DFT results

Task: estimate the LDA result for rhombohedral Bi₂RuFeO₆ (R3).
Answer: magnetization M 0.37 Bohr magnetons per atom

Q: What does PBE+U give for monoclinic BiMnMoO₆ (C2)?
A: The cell volume per atom is 13.8 Å³ per atom.

Q: What does PBE give for Pb5SSe4 (Immm) (+1.2% uniaxial strain along [001])?
A: The cell volume per atom is 29.6 Å³ per atom.

Q: What does r²SCAN+rVV10 give for orthorhombic Al₂B₄N₃Sb₃ (Amm2)?
A: The cell volume per atom is 16.8 Å³ per atom.

Q: What does PET-OMAD-S (machine-learned potential) give for orthorhombic Mg₂CdWO₆ (Imm2)?
A: The cell volume per atom is 14.8 Å³ per atom.

Q: What does LDA give for hexagonal zirconium trichloride (P6₃/mcm) ((10-10) in-plane biaxial strain of -1.2%)?
A: The cell volume per atom is 23.4 Å³ per atom.
Measurements on unstrained ZrCl3 (C2/m) find a volume of 40.84 Å³/atom (diffraction).

Q: What does PBE give for 3C-silicon carbide (-1.5% [110] uniaxial strain)?
A: The strain-induced change in total energy is 3.468 meV/atom and the uniaxial normal stress (compression negative) is -7.061 GPa.

Q: What does PBE give for La3ScBr3 (Pm-3m)?
A: The heat of formation is -1.00 eV per atom.

Q: What does PBE give for MgSnO3 (R32)?
A: The wavenumber of the lowest-lying optical phonon at the Brillouin zone centre (negative if imaginary) is 185.8 cm^-1.

Q: What does r2SCAN give for K6Si2O7 (P21/c) (+2.4% uniaxial strain along [010])?
A: The calculated lowest direct bandgap is 4.245 eV.

Q: What does PBE give for GeSi5N8 (I-4) (+3% biaxial strain in the (001) plane, other dimensions held)?
A: The average in-plane stress (tensile positive) is 14.58 GPa.

Task: estimate the SevenNet-l3i5 (machine-learned potential) result for cubic ordered V₃Ge₀.₅Si₀.₅ (Pm-3).
Answer: cell volume per atom 13.3 Å³ per atom

Q: What does PBEsol give for tetragonal ScGaY₂N₄ (P-42m)?
A: The elastic stiffness constant C13 is 123.4 GPa, the elastic stiffness constant C33 is 132.8 GPa, the elastic stiffness constant C44 is 50.17 GPa, the ν (Hill average) is 0.387, the aggregate compressional wave velocity VP is 6.057 km/s and the polycrystalline shear wave velocity is 2.604 km/s.

Task: estimate the PBEsol result for tetragonal MnCo₄Ni₃ (P-4m2) ((100) in-plane biaxial strain of -0.8%).
Answer: unit-cell edge length c 6.887 Å, crystallographic density Dx 9.231 g/cc, mean nearest-neighbour distance 2.427 Å, shortest Co–neighbor distance in the first coordination shell 2.411 Å, maximum first-shell bond length around cobalt 2.496 Å and ε⊥ (normal to the (100) plane) 0.926 %

Task: estimate the PBEsol result for Ga2O3 (Ia-3) (remark: doubtful).
Answer: hole eff. mass (directional harmonic avg.) 1.919 m0

Q: What does PBE give for monoclinic PdNi₇Si₈ (Pm) ((010) in-plane biaxial strain of -0.5%)?
A: The cell volume per atom is 12.6 Å³ per atom.

Task: estimate the LDA result for NaAsF4 (R-3m).
Answer: hole eff. mass (directional harmonic avg.) 3.514 m0, Hill shear modulus 28.50 GPa, Hill-averaged Young's modulus 75.87 GPa, elastic stiffness constant C11 129.2 GPa and elastic stiffness constant C12 76.71 GPa

Task: estimate the rev-vdW-DF2 result for rock salt zirconium nitride (Fm-3m) (-0.8% [110] uniaxial strain) (remark: without LO-TO splitting).
Answer: highest-frequency Γ mode without LO–TO splitting 500 cm^-1

Q: What does LDA give for monoclinic Fe₃Pt₂Ni₅ (C2/m) (+4.5% (001) biaxial strain, out-of-plane dimension fixed)?
A: The calculated energy gap is 0.00 eV.

Task: estimate the PBE result for Ti2CO (R-3m) (on the lattice of Hf2CO).
Answer: density of states within about 0.2 eV of the Fermi energy 0.522 states/eV per atom and mean Fermi velocity ⟨vF⟩ 3.092 10⁵ m/s

Q: What does CHGNet 0.3.0 (machine-learned potential) give for cubic AuGa₂ (Fm-3m)?
A: The cell volume per atom is 20.0 Å³ per atom.
As measured, AuGa2 (Fm-3m) has a volume of 18.57 Å³/atom (diffraction).

Q: What does GW (G0W0@PBE) give for In2S3 (R-3c) (+1.6% biaxial strain in the (0001) plane) (remark: doubtful: the step to a band edge, which was taken from another method's bands, may not hold here)?
A: The calculated lowest direct bandgap is 0.766 eV.
In the lab, unstrained In2S3 (β, tetragonal, spinel type, I41/amd) shows a smallest direct gap of 2.03 eV.

Q: What does PBE give for NbV3O8 (P2/m)?
A: The cell volume per atom is 10.7 Å³ per atom.

Task: estimate the PET-OMat-S+D3(BJ) (machine-learned potential) result for BaPbZr2O6 (Pmm2) (+1.5% biaxial strain in the (010) plane).
Answer: cell volume per atom 15.1 Å³ per atom